{"compound": "triclinic HZn₂AsO₅", "space_group": "No. 2", "method": "MACE-MPA-0 (machine-learned potential)", "mean atomic volume [Å^3/atom]": 12.3, "measured": "volume 11.64 Å³/atom (diffraction)"}
{"compound": "AgTlTe", "space_group": "Pnma", "system": "(010) surface, 7.3 Å film", "method": "DFT-PBEsol", "calculated lowest direct bandgap [eV]": 0.581}